Experimentally, undoped MgSiP2 (I-42d) has a band gap of 2.2 eV. Calculations on substitutional chlorine on the phosphorus site (Cl(P)) in chalcopyrite magnesium silicon phosphide (I4̄2d, #122) (site fraction 1/32) with HISS yield a calculated width of the largest electronic gap close to EF of 1.395 eV.
With DFT (PBEsol), we obtain for substitutional lutetium on the scandium site (Lu(Sc)) in rhombohedral Ba-Sc-Ni compound BaSc₂Ni₉ (R3̄m, #166) (12.5% Lu doping) (remark: doubtful) a net spin magnetic moment per cell of 3.464 μ_B.